Ba2CuZn3Sn4 (space group P-4m2); DFT-PBEsol; average DOS within approximately ±0.4 eV of the Fermi level: 0.315 states/eV per atom
CaYO4 (space group Cm); DFT-r2SCAN (remark: doubtful: the average over energy may be far from the value at the Fermi level itself, and can even change the other way); average DOS within approximately ±0.4 eV of the Fermi level: 0.887 states/eV per atom
WMoNi2 (space group P4/mmm), Zr substituting for W, 1 in 8; r2SCAN+rVV10; average DOS within approximately ±0.4 eV of the Fermi level: 0.872 states/eV per atom
Ba2Au7Bi (space group P-4m2, tetragonal), Pb-for-Bi substitution, 1 in 4; DFT-PBEsol; average DOS within approximately ±0.4 eV of the Fermi level: 0.356 states/eV per atom
Ru2B3 (space group P63/mmc, hexagonal), Cr-for-Ru substitution, 1 in 16; DFT-r2SCAN; average DOS within approximately ±0.4 eV of the Fermi level: 0.214 states/eV per atom
TiPtSi (space group P63mc, hexagonal), Zn-for-Pt substitution, 1 in 12; DFT-HSE06; average DOS within approximately ±0.4 eV of the Fermi level: 0.252 states/eV per atom
Ba2TaRuO6 (space group Cmmm, orthorhombic), F-for-O substitution (next to 2 Ru), 1 in 18; DFT-r2SCAN; average DOS within approximately ±0.4 eV of the Fermi level: 0.116 states/eV per atom; DOS spin polarization near EF: -55.81 %; net spin magnetic moment per cell: 2 Bohr magnetons; maximum site-projected spin moment: 0.755 Bohr magnetons
CrPt9Cu2 (space group P4/mmm), neutral Pt vacancy (site 1 of 4), 48-atom cell; DFT-r2SCAN; average DOS within approximately ±0.4 eV of the Fermi level: 0.896 states/eV per atom; DOS spin polarization near EF: 15.27 %; net spin magnetic moment per cell: 13.18 Bohr magnetons; maximum site-projected spin moment: 3.100 Bohr magnetons
HfSe4 (space group P4/mcc, tetragonal); DFT-HSE06; average DOS within approximately ±0.4 eV of the Fermi level: 0.080 states/eV per atom
SrPd6Sb4 (space group P-6m2); vdW-DF-cx; average DOS within approximately ±0.4 eV of the Fermi level: 0.470 states/eV per atom
Fe2TlS2 (space group I4/mmm, tetragonal), neutral H at an interstitial site, 25-atom cell; DFT (LDA); average DOS within approximately ±0.4 eV of the Fermi level: 0.557 states/eV per atom
Hf2ZrTi5N8 (space group R3m, rhombohedral), C-for-N substitution (site 2 of 8), 12.5% C; SOGGA; average DOS within approximately ±0.4 eV of the Fermi level: 0.366 states/eV per atom
La2RhAgBi4 (space group P-4m2), neutral Bi vacancy (site 1 of 3), 32-atom cell; DFT-PBEsol; average DOS within approximately ±0.4 eV of the Fermi level: 0.634 states/eV per atom
B3N2As (space group P3m1, trigonal); DFT-HSE06; average DOS within approximately ±0.4 eV of the Fermi level: 0.057 states/eV per atom
L12 Fe3Ga, Pb-for-Fe substitution, 1 in 24; BEEF-vdW; average DOS within approximately ±0.4 eV of the Fermi level: 0.593 states/eV per atom; DOS spin polarization near EF: -47.45 %; net spin magnetic moment per cell: 51.19 Bohr magnetons; maximum site-projected spin moment: 2.362 Bohr magnetons
MnPdNi (space group P-6m2, hexagonal); DFT-r2SCAN; average DOS within approximately ±0.4 eV of the Fermi level: 0.603 states/eV per atom; DOS spin polarization near EF: -45.52 %; maximum site-projected spin moment: 3.926 Bohr magnetons
EuPt2Si2 (space group C2/m), As substituting for Si, 1 in 12; DFT-PBEsol; average DOS within approximately ±0.4 eV of the Fermi level: 1.486 states/eV per atom; net spin magnetic moment per cell: 0.049 Bohr magnetons; maximum site-projected spin moment: 6.645 Bohr magnetons
Fe4CoAl2 (space group R-3m, rhombohedral); DFT-PBEsol; average DOS within approximately ±0.4 eV of the Fermi level: 0.957 states/eV per atom; DOS spin polarization near EF: 16.69 %; maximum site-projected spin moment: 2.086 Bohr magnetons
PdNb2S6 (space group C2/m, monoclinic), neutral Nb vacancy, 27-atom cell; DFT-r2SCAN; average DOS within approximately ±0.4 eV of the Fermi level: 0.221 states/eV per atom
Y2RuNi3P4 (space group P-4m2), neutral P interstitial, 30-atom cell; HSE12s; average DOS within approximately ±0.4 eV of the Fermi level: 0.313 states/eV per atom
Sr2PdGa10 (space group I4/mmm); r2SCAN+SOC; average DOS within approximately ±0.4 eV of the Fermi level: 0.261 states/eV per atom
L12 MnPt3 (space group Pm-3m); LDA (VWN); average DOS within approximately ±0.4 eV of the Fermi level: 0.875 states/eV per atom; DOS spin polarization near EF: 40.89 %; maximum site-projected spin moment: 3.637 Bohr magnetons [expt.: ordered moment = 3.6 μB (for Mn, 77 K, neutron diffraction with magnetization)]
La2Pd3AuP4 (space group P-4m2, tetragonal), neutral antisite P on the Pd sublattice (4-fold site), 40-atom cell; DFT-r2SCAN; average DOS within approximately ±0.4 eV of the Fermi level: 0.354 states/eV per atom
Y4Au3Al (space group Pmm2, orthorhombic); DFT-r2SCAN; average DOS within approximately ±0.4 eV of the Fermi level: 0.776 states/eV per atom
ZrIBr2 (space group Ama2), Cl substituting for I, 1 in 8; HSE06+D3(BJ) (remark: doubtful: the cells may differ in a second way, such as a distortion that only some of them made, so their differences needn't come from the stated change); average DOS within approximately ±0.4 eV of the Fermi level: 0.044 states/eV per atom
Si5CGe4 (space group Cm, monoclinic), Al-for-Si substitution (site 4 of 5), 1 in 20; DFT-HSE06; average DOS within approximately ±0.4 eV of the Fermi level: 0.088 states/eV per atom
CV2 (space group P-3m1, trigonal); vdW-DF; average DOS within approximately ±0.4 eV of the Fermi level: 0.629 states/eV per atom
ZrMoSi (space group Fmmm, orthorhombic); DFT-PBEsol; average DOS within approximately ±0.4 eV of the Fermi level: 0.585 states/eV per atom
Sr2CaPd3Sb4 (space group C222, orthorhombic), In-for-Pd substitution (8-fold site), 1 in 9; DFT-PBEsol; average DOS within approximately ±0.4 eV of the Fermi level: 0.379 states/eV per atom
Zr3PdCu2Al3 (space group P-62m, hexagonal); DFT-PBEsol; average DOS within approximately ±0.4 eV of the Fermi level: 0.566 states/eV per atom
Sr2Ni4Mg5Zn (space group Cmmm, orthorhombic); r2SCAN-L; average DOS within approximately ±0.4 eV of the Fermi level: 0.558 states/eV per atom
CdO (cadmium monoxide) (space group Fm-3m, cubic); DFT-r2SCAN (remark: doubtful: the average over energy may be far from the value at the Fermi level itself, and can even change the other way); average DOS within approximately ±0.4 eV of the Fermi level: 0.168 states/eV per atom